Computed values

Ni2Se3 (space group No. 167) was studied in TASK, where its mean density of states in a window of roughly ±0.4 eV centred on EF equals 0.555 states/eV per atom.
A (100) slab of B-type lutetium(III) oxide (t_film = 4.5 Å) was studied in PBEsol, where its electron affinity (EA) equals 2.30 eV. Experimentally, Lu2O3 (Ia-3) has an electron affinity of 2 eV.
Within PBEsol, Cr substituting for V in ZnV2O4 (space group I41/amd) (1 in 8) is found to have a ΔE_sub of 0.89 eV.
The (100) surface of MgZn3O4 (space group C2/m) (11.0 Å film) was studied in HSE06, where its calculated direct band gap equals 3.308 eV. In the lab, Mg0.25Zn0.75O (alloy, wurtzite, P63mc) shows a band gap of 3.8 eV (film, 300 K, optical absorption).
A neutral Ru-site vacancy (V(Ru)) in RuMgAs (space group No. 129) (24 atoms/cell) was studied in HISS, where its mean density of states in a window of roughly ±0.4 eV centred on EF equals 0.350 states/eV per atom.
C incorporated on the B sublattice (C(B)) in Ir2BaB2 (space group No. 139) (1 out of 10) was studied in SevenNet-0 (machine-learned potential), where its ΔE_sub equals 1.43 eV.
The (100) surface of InAlTe3 (space group P21/c) (12.4 Å film) was studied in PBEsol+D3(BJ), where its ionisation energy equals 5.28 eV.
Within r²SCAN, Ti3Hf5C8 (space group No. 12) is found to have a mean separation ⟨d⟩ between titanium and its 6 closest neighbors of 2.296 Å and a mean separation ⟨d⟩ between hafnium and its 6 closest neighbors of 2.322 Å.
A neutral Sn-site vacancy (V(Sn)) (site 2 of 2) in Sn3GaMg4 (space group No. 123) (32-atom supercell, referenced to the pure elements) was studied in r²SCAN (remark: doubtful), where its formation enthalpy equals 0.22 eV.
Within r²SCAN, NiRh4 (space group No. 71) is found to have a formation energy from the elements of 0.04 eV per atom.
The (100) surface of ZrWCoSi2 (space group I-4m2) (3.7 Å film) was studied in PBEsol, where its average nearest-neighbor distance ⟨dNN⟩ equals 2.423 Å, its distance between the top and bottom atomic planes of the slab equals 3.053 Å and its shortest interatomic distance equals 2.326 Å.
Within r2SCAN+D3(BJ), a neutral I-site vacancy (V(I)) (site 2 of 2) in ZrS2I2 (space group No. 2) (30 atoms/cell) is found to have a mean outward displacement of first-shell atoms from the defect site of 0.247 Å and a maximum atomic displacement in the host lattice of 0.269 Å.